Simulation summary

With DFT-PBEsol, we obtain for CoNi3Cu8 in Pm-3m (-3.6% biaxial strain in the (110) plane) a magnetic moment of 0.13 μB per atom.
Calculations on TiSiC2 in P3m1 (at the lattice parameters of ZrSiC2) with DFT-HSE06 yield a calculated smallest direct gap of 1.748 eV.
Calculations on FePSe3 in R-3 with PBE+D3(BJ) (remark: doubtful) yield a lattice constant a of 6.160 Å, a lattice constant c of 17.05 Å, a density of 5.757 g/cm³, a mean distance to the nearest neighbour of 2.310 Å, a shortest distance from P to its first shell of neighbours of 2.163 Å and a longest distance from P to its first shell of neighbours of 2.335 Å.
Experiment gives AlN (P63mc) at ambient pressure a volume of 10.43 Å³/atom (diffraction). With MEAM (force field), we obtain for wurtzite AlN in P63mc (at 10 GPa) a volume of 10.0 Å³ per atom.
Calculations on Nb2TaN3 in Amm2 (ε_[100] = -1%, uniaxial) with MACE-MPA-0 (machine-learned potential) yield a volume of 10.8 Å³ per atom.
With DFT-PBE, we obtain for Mg2InVO6 in Cc (+2% biaxial strain in the (001) plane) a volume of 12.6 Å³ per atom.
Measurements on unstrained Ba2Mn2Sb2O (P63/mmc) find a = 4.71, c = 20.04 Å. With DFT-PBEsol, we obtain for Ba2Mn2Sb2O in P63/mmc (+1% biaxial strain in the (0001) plane) a lattice constant a of 4.692 Å, a lattice constant c of 19.48 Å, a density of 5.758 g/cm³, a mean distance to the nearest neighbour of 2.530 Å, a shortest distance from Ba to its first shell of neighbours of 2.709 Å and a longest distance from Ba to its first shell of neighbours of 3.507 Å.
When TiO2 (P21/c) is measured, the volume is 8.68 Å³/atom (diffraction). Calculations on baddeleyite-type TiO2 in P21/c with DFT (LDA) yield a volume of 9.3 Å³ per atom.
With LAK, we obtain for cubic antiperovskite ZnCNi3 (at the lattice parameters of MgCNi3) a magnetic moment of 0.12 μB per atom.
Calculations on OsRb2Cl3Br3 in Fmm2 (at the lattice parameters of K2OsCl3Br3) with DFT-PBEsol yield a density of states within about 0.2 eV of the Fermi level of 0.534 states/eV per atom, a spin polarisation near the Fermi level of -97.83 % and a largest spin moment on one atom of 1.292 μB.
With PBE+D3(BJ), we obtain for TiSSe in P-6m2 (at the lattice parameters of MoSSe) a density of states within about 0.2 eV of the Fermi level of 0.406 states/eV per atom.
With DFT-PBE, we obtain for Li4HgGeO4 in C2/m a formation energy of -1.28 eV per atom.
In the lab, Si0.5Ge0.5 (alloy, amorphous) shows an optical gap of 1.45 eV (film, hydrogenated a-Si,Ge:H, about 50 at.% Ge, glow discharge, Tauc plot). With GW (G₀W₀@LDA), we obtain for zinc-blende SiGe in F-43m (+0.5% biaxial strain in the (001) plane) a calculated band gap of 0.89 eV.
With DFT-PBEsol, we obtain for Al3Ga3In2N8 in Pm ((100) in-plane biaxial strain of -1%) an energy relative to the unstrained cell of 2.377 meV/atom and a mean in-plane stress, positive in tension of -3.079 GPa.
With DFT-PBEsol, we obtain for TiCrCN in Cm (+2.4% shear, axes [001] and [010]) a density of states within about 0.4 eV of the Fermi level of 0.403 states/eV per atom, a largest spin moment on one atom of 1.716 μB, an energy relative to the unstrained cell of 3.137 meV/atom and a shear stress of 4.675 GPa.
With DFT-r2SCAN, we obtain for InTe in Pm-3m (remark: doubtful) a density of states within about 0.2 eV of the Fermi level of 0.531 states/eV per atom and an energy relative to the I4/mcm structure of 276.3 meV/atom.
Calculations on ordered Sn0.2Si0.8C in P3m1 ((0001) in-plane biaxial strain of +0.75%) with HSE06@PBE yield a calculated smallest direct gap of 3.444 eV.
Calculations on CuAu-ordered Ga0.5Al0.5As ((001) in-plane biaxial strain of +1%) with DFT-PBE (remark: doubtful) yield a static dielectric constant of 14.6.
With DFT-PBEsol, we obtain for MgSc2GeO6 in P4/mmm a volume of 10.2 Å³ per atom.
Calculations on ordered Ge0.25Si0.75O2 in C2 ((001) in-plane biaxial strain of -1.6%) with HSE06@PBE yield a calculated band gap of 6.77 eV.
As measured, ZrTiSe4 (P2/m) has a volume of 23.13 Å³/atom (diffraction). With PET-MAD-S 1.6 (machine-learned potential), we obtain for ZrTiSe4 in P-4m2 a volume of 23.2 Å³ per atom.
Calculations on AuLi3B4C4 in P2/m with PBE+D3(BJ) (remark: doubtful: it includes the strain energy of another functional's geometry) yield a formation energy of -0.26 eV per atom.
Experimentally, GaSb (P63mc) has a band gap of 0.84 eV (nanostructure, monochromated valence EELS onset). Calculations on wurtzite GaSb in P63mc with MS2 yield a calculated band gap of 0.31 eV.
Calculations on Hf2MoC3 in P63mc with DFT-PBE (remark: doubtful: it includes the strain energy of another functional's geometry) yield a formation energy of -0.11 eV per atom.